Simulation summary

Q: What does PBEsol give for rock-salt LiBr in Fm-3m?
A: The Voigt–Reuss–Hill shear modulus is 19.06 GPa, the polycrystalline Young's modulus (Hill) is 46.86 GPa, the C11 is 52.75 GPa, the C12 is 16.97 GPa and the C44 is 19.88 GPa.
Measurements on it find a shear modulus of 15.06 GPa (rock salt, 295 K, Hill average of single-crystal elastic constants, ultrasonic pulse), a Young's modulus of 37.67 GPa (NaCl structure, polycrystal, 298 K, Voigt-Reuss-Hill average of single-crystal constants, from single-crystal elastic constants), a C11 of 39.4 GPa (rocksalt), a C12 of 18.8 GPa (single crystal, 298 K) and a C44 of 19.1 GPa (rock salt, single crystal).

Q: What does PBEsol give for Sn3PbTe4 in Pm-3m?
A: The Voigt–Reuss–Hill shear modulus is 30.02 GPa, the polycrystalline Young's modulus (Hill) is 74.35 GPa, the max. Γ phonon freq. (computed cell) is 95.54 cm⁻¹, the PbTe–SnTe mixing energy (Fm-3m endmembers as reference) is 5.313 meV atom⁻¹, the νH is 0.238 and the aggregate compressional wave velocity VP is 3.521 km s⁻¹.

Task: estimate the vdW-DF-cx result for HfSnC2 in P-4m2.
Answer: Voigt–Reuss–Hill shear modulus 46.95 GPa, polycrystalline Young's modulus (Hill) 126.3 GPa, C11 235.8 GPa, C12 63.71 GPa and C13 107.5 GPa

Q: What does PBEsol give for In2AlP3 in I-4m2?
A: The Voigt–Reuss–Hill shear modulus is 35.96 GPa, the polycrystalline Young's modulus (Hill) is 92.67 GPa, the C11 is 129.9 GPa, the C12 is 33.73 GPa and the C13 is 57.21 GPa.

Q: What does PBEsol give for Rb4Br3F in Pm-3m?
A: The Voigt–Reuss–Hill shear modulus is 7.73 GPa, the polycrystalline Young's modulus (Hill) is 19.80 GPa, the max. Γ phonon freq. (computed cell) is 111.5 cm⁻¹, the νH is 0.281, the aggregate compressional wave velocity VP is 2.744 km s⁻¹ and the transverse sound velocity vt of the polycrystalline aggregate is 1.514 km s⁻¹.

Q: What does PBEsol give for zinc-blende BP in F-43m (at 5 GPa)?
A: The Voigt–Reuss–Hill shear modulus is 170.2 GPa, the polycrystalline Young's modulus (Hill) is 392.3 GPa, the C11 is 369.0 GPa, the C12 is 97.50 GPa and the C44 is 198.1 GPa.
In the lab, BP (F-43m) at ambient pressure shows a shear modulus of 136 GPa, a Young's modulus of 362 GPa (polycrystal, nanoindentation) and a C44 of 160 GPa (293 K). In the lab, BP (cubic, F-43m) at ambient pressure shows a C11 of 315 GPa (single crystal, 298 K). In the lab, BP (zincblende, F-43m) at ambient pressure shows a C12 of 100 GPa (298 K, Brillouin scattering).

Task: estimate the PBEsol result for zinc blende mercury selenide in F-43m (P = 2 GPa).
Answer: Voigt–Reuss–Hill shear modulus 12.93 GPa, polycrystalline Young's modulus (Hill) 36.23 GPa, C11 69.93 GPa, C12 57.02 GPa, C44 20.52 GPa and νH 0.402
In the lab, HgSe (F-43m) at ambient pressure shows a shear modulus of 14.8 GPa (isotropic average of measured elastic constants), a C11 of 61 GPa (300 K), a C12 of 51 GPa (single crystal) and a Poisson's ratio of 0.361 (isotropic average of measured elastic constants). In the lab, HgSe (cubic, F-43m) at ambient pressure shows a C44 of 22 GPa.

Q: What does PBEsol give for rhombohedral germanium telluride (ε_biax = +0.8% in the (0001) plane)?
A: The Voigt–Reuss–Hill shear modulus is 30.39 GPa, the polycrystalline Young's modulus (Hill) is 73.64 GPa, the C11 is 102.3 GPa, the C12 is 16.74 GPa and the C13 is 24.97 GPa.
Experiment gives unstrained GeTe (R3m) a shear modulus of 20 GPa (resonant ultrasound spectroscopy at room temperature). Experiment gives unstrained GeTe (rhombohedral, R3m) a Young's modulus of 58.5 GPa (ceramic, 300 K, derived from ultrasonic sound velocities).

Q: What does PBEsol give for zirconium silicate in I4_1/amd?
A: The Voigt–Reuss–Hill shear modulus is 101.6 GPa, the polycrystalline Young's modulus (Hill) is 264.3 GPa, the C11 is 406.2 GPa, the C12 is 68.09 GPa and the C13 is 149.7 GPa.
Experimentally, it has a shear modulus of 108.92 GPa (zircon, single crystal, 298 K, Hill average from single-crystal elastic constants, ultrasonic pulse), a Young's modulus of 230 GPa (zircon, 298 K), a C11 of 423.7 GPa (zircon, single crystal, nonmetamict), a C12 of 69.7 GPa (zircon, single crystal, 298 K, nonmetamict) and a C13 of 154.2 GPa (zircon, single crystal, set ii of three).

Q: What does PET-OMAD-S (machine-learned potential) give for La2Bi in I4/mmm?
A: The Voigt–Reuss–Hill shear modulus is 9.98 GPa, the polycrystalline Young's modulus (Hill) is 27.90 GPa, the C11 is 80.14 GPa, the C12 is 23.27 GPa, the C13 is 30.43 GPa and the C33 is 84.35 GPa.

Task: estimate the PET-OMAD-S (machine-learned potential) result for CsLuS2 in R-3m.
Answer: Voigt–Reuss–Hill shear modulus 20.59 GPa, polycrystalline Young's modulus (Hill) 52.94 GPa, C11 62.97 GPa, C12 23.98 GPa, C13 26.54 GPa and C33 98.21 GPa

Q: What does PET-MAD-S 1.6 (machine-learned potential) give for WRu2Al in Fm-3m?
A: The Voigt–Reuss–Hill shear modulus is 83.10 GPa, the polycrystalline Young's modulus (Hill) is 221.9 GPa, the C11 is 311.4 GPa, the C12 is 180.5 GPa, the C44 is 97.49 GPa and the νH is 0.335.

Q: What does MACE-MPA-0 (machine-learned potential) give for TaWMo2 in P2/m?
A: The Voigt–Reuss–Hill shear modulus is 115.6 GPa, the polycrystalline Young's modulus (Hill) is 309.4 GPa, the νH is 0.339, the aggregate compressional wave velocity VP is 5.793 km s⁻¹, the transverse sound velocity vt of the polycrystalline aggregate is 2.861 km s⁻¹ and the θD from elastic constants is 376.6 K.

Q: What does EAM (force field) give for TaW2Mo in Pmmm?
A: The Voigt–Reuss–Hill shear modulus is 121.5 GPa, the polycrystalline Young's modulus (Hill) is 315.7 GPa, the νH is 0.299, the aggregate compressional wave velocity VP is 5.081 km s⁻¹, the transverse sound velocity vt of the polycrystalline aggregate is 2.718 km s⁻¹ and the θD from elastic constants is 356.7 K.

Q: What does LDA give for MgS in F-43m?
A: The Voigt–Reuss–Hill shear modulus is 18.80 GPa, the polycrystalline Young's modulus (Hill) is 51.20 GPa, the C11 is 74.87 GPa, the C12 is 55.10 GPa, the C44 is 28.86 GPa and the νH is 0.362.

Task: estimate the PET-OMAD-S (machine-learned potential) result for Y3CuAu2 in P-3m1.
Answer: Voigt–Reuss–Hill shear modulus 32.75 GPa, polycrystalline Young's modulus (Hill) 87.01 GPa, max. Γ phonon freq. (computed cell) 147.6 cm⁻¹, YCu–YAu mixing energy (Pm-3m endmembers as reference) 2.110 meV atom⁻¹, νH 0.328 and aggregate compressional wave velocity VP 3.723 km s⁻¹